Computed values

Formula  Space group  Case  Functional  Remark  Result  experimental value
Sn3Ge3Si4  Imm2  +1.2% biaxial strain in the (100) plane  GFN1-xTB (tight binding)  -  volume 26 Å³/atom  -
WTe2  -  sheet  HSE06@PBE  -  electron affinity 3.3 eV  -
trigonal magnesium antimonide  P3̄m1, no. 164  -  DFT (PBEsol)  -  density 4.102 g/cm³; mean distance to the nearest neighbour 2.869 Å; lattice constant a 4.544 Å; lattice constant c 7.163 Å; mean distance from the Sb site to its 7 nearest neighbours 2.944 Å  density 4.09 g/cm³, a = 4.582, c = 7.243 Å (La2O3 type, alpha form)
trigonal Al₃NPSb  P3m1, no. 156  uniaxial strain ∥ [112̄0]: -1.5%  TPSS  -  volume 19 Å³/atom  -
LiAsF6  R-3  +1.6% biaxial strain in the (0001) plane  PBE0@PBE  -  calculated smallest direct gap 9.013 eV  -
monoclinic barium bismuthate  C2/m, no. 12  uniaxial strain ∥ [010]: +0.5%  PET-OMAD-S (machine-learned potential)  -  volume 16 Å³/atom  unstrained BaBiO3 (C2/m): volume 16.42 Å³/atom (diffraction)
γ-silver iodide  -  +1.5% (001) biaxial strain  DFT (PBE)  without LO-TO splitting  highest zone-center phonon 89 cm-1  AgI (P63mc): highest zone-centre phonon 112 cm⁻¹ (nanostructure, Raman scattering)
orthorhombic O₄Sn₃Zn  Pmm2, no. 25  Pmm2 ordered phase, 35% dissimilar pairs  PBE+D3(BJ)  -  lattice constant a 3.810 Å; lattice constant b 7.775 Å; lattice constant c 4.703 Å; density 5.788 g/cm³; mean distance to the nearest neighbour 2.121 Å  -